DFT results

[r2SCAN0] C₇H₈Cl₂O₄ in C2, No. 5, at 4 GPa: theoretical direct gap Eg,dir = 6.285 eV
[HSE06] LaY₅Sc₂O₁₂ in P1, No. 1, at 9 GPa: theoretical direct gap Eg,dir = 6.337 eV, median optical transition energy = 10.85 eV
[HSE12] Hg₂MgSTe₂ in I4̄m2, No. 119: theoretical direct gap Eg,dir = 1.321 eV
[HSE06] GaB₂N₂As in Fmm2, No. 42: theoretical direct gap Eg,dir = 1.878 eV, direction-averaged hole mass mh (harmonic mean) = 0.970 m_0
[GW (G0W0 from HSE06)] Ag₃AsO₄ in R3c, No. 161, +0.5% uniaxial strain along [11-20]: theoretical direct gap Eg,dir = 1.954 eV [measured: unstrained Ag3AsO4 (P-43n): band gap = 1.6 eV (powder)]
[DD-RSH-CAM] C5H5ClIAs in P21/m: theoretical direct gap Eg,dir = 4.511 eV
[HSE06@PBE] Hf₃ZrO₈ in P4̄m2, No. 115: theoretical direct gap Eg,dir = 6.418 eV
[HSE06@PBE] CdZn2O3 in I-4m2, on the lattice of MgZn2O3: theoretical direct gap Eg,dir = 1.755 eV